Simulation summary

Crystal & Space group & Theory & Result & observed \\
\hline
TaV2S6 & P-1, #2 & r2SCAN+rVV10 & average Bader volume of Ta 11.6 Å3; average Bader volume of V 9.0 Å3; average Bader volume of S 24.1 Å3 & - \\
K5LaO4 & Immm, #71 & r2SCAN & energy separation between the two highest valence bands 0.00 eV & - \\
Fe2WAl & P4/mmm, #123 & r2SCAN & cell volume per atom 13.0 A^3/atom & - \\
PbCrSeO6 & C2, #5 & r2SCAN & ΔE to next VB (same spin) 0.32 eV & - \\
C13H10Br2N2 & C2/c, #15 & r2SCAN+rVV10 & electron density-of-states effective mass 4.4 m_0; 300 K effective density of conduction-band states NC 2.3e+20 cm⁻³; splitting between the lowest and second-lowest conduction bands 0.00 eV; effective mass of holes 7.7 m_0; hole DOS effective mass 7.3 m_0; effective density of states for holes at T = 300 K 4.9e+20 cm⁻³ & - \\
Sc2PdCu & Fm-3m & r2SCAN & Sc-3d N(EF) per eV per Sc atom 0.78; Pd-4d N(EF) per eV per Pd atom 0.19; Cu-3d N(EF) per eV per Cu atom 0.12 & - \\
Sr2CrWO6 & I4/mmm, #139 & HSE06 & highest Cr on-site moment magnitude within atom-centered spheres 2.36 Bohr magnetons; highest W on-site moment magnitude within atom-centered spheres 0.40 Bohr magnetons & Sr2CrWO6 (Fm-3m): ordered moment = -0.33 μB (powder, for W, XMCD sum rules) \\
Fe2MoO4 & C2/m & r2SCAN+U & hole effective mass mh* at 5° from the (100) normal 3.4 m_0; hole effective mass along b 8.4 m_0; hole band mass in a direction inclined at 5° to [001] 9.7 m_0 & - \\